How well do first-principles methods describe CaGe2O5 (P-1)?

Volume. Calculations give 11.24 Å³/atom with HISS, 11.39 Å³/atom with DFT-PBEsol, 11.85 Å³/atom with DFT-PBE, 11.82 Å³/atom with SevenNet-0 (machine-learned potential), 11.23 Å³/atom with r2SCAN+rVV10, 11.27 Å³/atom with r2SCAN+D3(BJ)-ATM, 11.53 Å³/atom with SevenNet-l3i5+D3(BJ) (machine-learned potential), 11.36 Å³/atom with PET-MAD-S 1.6 (machine-learned potential), 11.56 Å³/atom with PET-OMat-S+D3(BJ) (machine-learned potential), 11.36 Å³/atom with DFT-r2SCAN, 11.43 Å³/atom with DFT-HSE06, 11.12 Å³/atom with PET-OMAD-S+D3(BJ) (machine-learned potential), 11.27 Å³/atom with r2SCANh and 11.08 Å³/atom with DFT (LDA). Measurements give 11.35 Å³/atom (diffraction).